Calculated properties

| Formula | Symmetry | System | experiment | Functional | Remark | Calculated band gap [eV] |
|---|---|---|---|---|---|---|
| Sr4Te3 | R-3m | at 0.5 GPa | - | r2SCAN-L | - | 0.00 |
| InSTl | No. 63 | (001) in-plane biaxial strain of -1.6% | - | DFT-PBEsol | - | 0.00 |
| C3Si2Ti | No. 156 | at a pressure of 15 GPa | - | GW (G0W0@PBE) | - | 1.68 |
| Ba2BiKO5 | No. 71 | (010) in-plane biaxial strain of -3% | - | DFT-HSE06 | - | 3.19 |
| BeMgO4Zn2 | No. 121 | - | - | vdW-DF3-opt2 | - | 2.16 |
| K2RbScI6 | R3 | on the lattice of K2RbYI6 | - | r2SCAN0 | - | 4.81 |
| MgMnCo2 | P4/mmm | -2.25% biaxial strain in the (001) plane, other dimensions held | - | DFT-HSE06 | doubtful: it relaxed to a cell whose proportions differ from the given one's by over 8% | 0.00 |
| Ga2MgS2SeTe | No. 1 | - | - | DFT-HSE06 | - | 2.87 |
| CaGeRhSi2 | No. 107 | - | - | DFT-HSE06 | - | 0.00 |
| Ba2CaZnC4O12 | Pm | - | - | DFT-HSE06 | - | 5.68 |
| aluminum niobate (AlNbO4) | No. 65 | uniaxial ε_[100] = +3%, ε⊥ = 0 | - | DFT-HSE06 | - | 2.95 |
| MgGe2I6 | C2/m | - | - | LDA (VWN) | - | 2.14 |
| CoFe6Ni2Si3 | No. 44 | - | - | HSE12 | - | 0.00 |
| F3KLi2 | No. 139 | in the RbLi2F3 lattice | - | DFT-HSE06 | - | 8.73 |
| Mo2AlC | R-3m | on the lattice of Ti2AlC | - | DFT-r2SCAN | - | 0.00 |
| PdTe2 | P-3m1 | +2% uniaxial strain along [11-20] | unstrained PdTe2 (P-3m1): band gap = 0 eV (a metal, no gap) | DFT-PBEsol | - | 0.00 |